At the TPSS level, tetragonal PbTiO3 [P4mm] shows an average volume per atom of 12 Å3/atom. As measured, it has a volume of 12.62 Å³/atom (298 K, diffraction).